optB88-vdW run on Ag5Al2 (space group I4/mmm), at 2.5 GPa finished: V/N = 16.5 Å³/atom
r²SCAN+rVV10 run on yttrium oxybromide (space group R3̄m, no. 166), cell parameters taken from YOCl finished: directional harmonic mean hole mass ⟨1/m_h*⟩⁻¹ = 1.008 mₑ
GGA-PBEsol run on MgCr₃VS₈ (space group R3m, no. 160) finished: ΔE_f = -0.83 eV/atom
GGA-PBEsol run on Sc₂AsSe (space group Pmmn, no. 59) finished: compression modulus = 90 GPa
r²SCAN run on Sc₄FePd₂Zn (space group R3̄m, no. 166) finished: V/N = 17.3 Å³/atom
LDA run on Sn₄S₆SeTe (space group R3m, no. 160), shear strain of +5.4% between the [112̄0] and [0001] directions (remark: doubtful: the gap is so narrow that the bands may be crossed or inverted) finished: theoretical smallest direct gap = 0.088 eV
LDA run on chalcopyrite copper aluminium diselenide (space group I4̄2d, no. 122) finished: effective mass of electrons = 0.12 mₑ
GGA-PBEsol run on MgBe4SSe4 (space group R3m), +2% biaxial strain in the (10-10) plane finished: directional harmonic mean hole mass ⟨1/m_h*⟩⁻¹ = 0.561 mₑ, E(ε) − E(0) = 6.654 meV/atom, average in-plane normal stress (+ tensile, − compressive) = 2.947 GPa
GAM run on Ba₅AgZn₄ (space group P4/mmm, no. 123) finished: V/N = 37.9 Å³/atom
optB88-vdW run on Cs2CdZnF6 (space group Fm-3m) finished: Hill-averaged Poisson ratio = 0.289, longitudinal wave velocity of the polycrystalline aggregate = 4.461 km s⁻¹, polycrystalline shear wave velocity = 2.429 km s⁻¹, θ_D from the mean sound velocity = 315.0 K
r²SCAN run on Fe3CoPt2Ni2 (space group Pmmm) finished: DOS within ~0.2 eV of E_F = 0.528 states/eV per atom, spin polarization near the Fermi level = -43.98 %, maximum spin magnetic moment on a single atom = 3.103 μ_B
MS1 run on Fe₄Co₃NiB₄ (space group Amm2, no. 38) finished: reflectance at 589 nm = 54.76 %, index of refraction at 589 nm = 3.413, imaginary refractive index (589 nm) = 3.271, index of refraction at 193 nm = 1.654, imaginary refractive index (193 nm) = 1.935
GGA-PBEsol run on Sr₆AlInO₂ (space group Fm3̄m, no. 225) finished: DOS within ~0.2 eV of E_F = 0.986 states/eV per atom
GGA-PBEsol run on Y₂ZrIr₃ (space group P4/mmm, no. 123) finished: V/N = 18.8 Å³/atom
GGA-PBEsol run on B1 yttrium mononitride finished: V/N = 14.3 Å³/atom; vs measured: volume = 14.65 Å³/atom (diffraction)
rVV10 run on C₂N₂S₂Se (space group Pnma, no. 62), +2.4% (001) biaxial strain finished: V/N = 19.6 Å³/atom; vs measured: unstrained C2N2S2Se (Pnma): volume = 20.39 Å³/atom (diffraction)